Formula & Symmetry & System & Method & Remark & Average volume per atom [A^3/atom] & measured \\
\hline
Pb$_2$CdV$_2$O$_8$ & P2$_1$/m, #11 & - & PBE+U & - & 16.8 & - \\
Li$_2$MgSb$_2$O$_7$ & I4/mmm, #139 & - & PBE & - & 11.8 & - \\
Cr$_3$PO$_7$ & R3m, #160 & - & PBE & - & 11.7 & - \\
NiFe & C2/m, #12 & +1.5% uniaxial strain along [010] & MEAM (force field) & - & 11.6 & unstrained NiFe (P4/mmm): volume = 11.49 Å³/atom (diffraction) \\
ordered Hf$_{0.5}$Zr$_{0.5}$O$_2$ & Cmmm, #65 & -0.8% uniaxial strain along [001] & PBEsol & - & 12.5 & - \\
ordered Ir$_2$Ge$_{0.5}$Si$_{0.5}$ & P$\bar{6}$m2, #187 & at 6 GPa & PBEsol & - & 13.6 & - \\
Ba$_2$SrTi$_3$O$_9$ & P4mm, #99 & +0.5% biaxial strain in the (100) plane & PET-MAD-S 1.6 (machine-learned potential) & - & 12.7 & - \\
MgVOs$_2$C$_4$ & P4mm, #99 & - & PET-OMAD-S (machine-learned potential) & - & 11.4 & - \\
Ni$_{20}$B$_6$Sn$_3$ & Fm$\bar{3}$m, #225 & - & PBE & - & 10.5 & volume = 10.26 Å³/atom (diffraction) \\
ScGaN2 & P-4m2 & +1.5% uniaxial strain along [100] & LDA & - & 12.6 & - \\
ordered Ge$_{0.25}$Si$_{0.75}$ & P2/m, #10 & +2.4% biaxial strain in the (001) plane & r2SCAN & - & 21.5 & - \\
Cd₃SSeTe & P3m1 & +1.5% biaxial strain in the (0001) plane & r2SCAN & - & 30.2 & - \\
silicon(IV) oxide & C2/c, #15 & - & rigid-ion Morse (force field) & doubtful: it relaxed to a cell whose proportions differ from the given one's by over 8% & 13.3 & volume = 17.22 Å³/atom (diffraction) \\
Cu$_3$In$_2$AlO$_6$ & C2/m, #12 & +2% uniaxial strain along [100] & optB88-vdW & - & 13.1 & - \\
SnBi2S6 & R3 & -1% biaxial strain in the (0001) plane & PBE+D3(BJ) & - & 24.9 & - \\
K$_5$Sr$_2$Sb$_3$ & I4/mmm, #139 & - & MACE-MPA-0 (machine-learned potential) & - & 41.9 & - \\
SnSiGe2 & R3m & - & PBEsol & - & 24.8 & - \\
GaB$_5$N$_3$Sb$_3$ & C2, #5 & at 6 GPa & PET-OMAD-S+D3(BJ) (machine-learned potential) & - & 14.8 & - \\
Nb2AsP & Imm2 & - & PBE & - & 16.8 & - \\
purple plague (AuAl2) & Fm-3m & +1.6% uniaxial strain along [001] & PBE+D3(BJ) & - & 18.1 & unstrained AuAl2 (Fm-3m): volume = 18.00 Å³/atom (diffraction) \\
OsFeNi$_6$ & C2/m, #12 & -3% biaxial strain in the (001) plane & PBE & - & 11.1 & - \\
HfWCoSi$_2$ & I$\bar{4}$m2, #119 & +3% biaxial strain in the (001) plane & PET-OMat-S (machine-learned potential) & - & 15.5 & - \\
tetragonal Al1 Bi2 Cl2 Pd3 & I-4m2, #119 & - & LDA & - & 20.9 & - \\
Ga$_6$O & R$\bar{3}$m, #166 & - & LDA & - & 20.2 & - \\
TiMoN$_2$ & P$\bar{6}$m2, #187 & - & PBEsol & - & 9.5 & - \\
Ba$_2$VSbO$_6$ & P4/mmm, #123 & - & PBEsol & - & 13.4 & - \\
In$_2$Al$_5$AsSb$_4$P$_2$ & Cm, #8 & +0.5% uniaxial strain along [100] & MACE-MPA-0 (machine-learned potential) & - & 27.4 & - \\
ilmenite-type magnesium metastannate & - & - & MACE-MPA-0 (machine-learned potential) & - & 11.7 & - \\
Pb$_4$SnSe$_4$Te & R3m, #160 & -0.75% biaxial strain in the (0001) plane & rev-vdW-DF2 & - & 29.7 & - \\
PIN & Amm2, #38 & +2% biaxial strain in the (100) plane & SevenNet-0 (machine-learned potential) & - & 15.7 & - \\
ScB$_4$P$_5$ & R3m, #160 & - & PET-OMat-S (machine-learned potential) & - & 13.5 & - \\
HfMo₂N₄W & P2/m & at 6 GPa & PET-MAD-S 1.6 (machine-learned potential) & - & 10.2 & - \\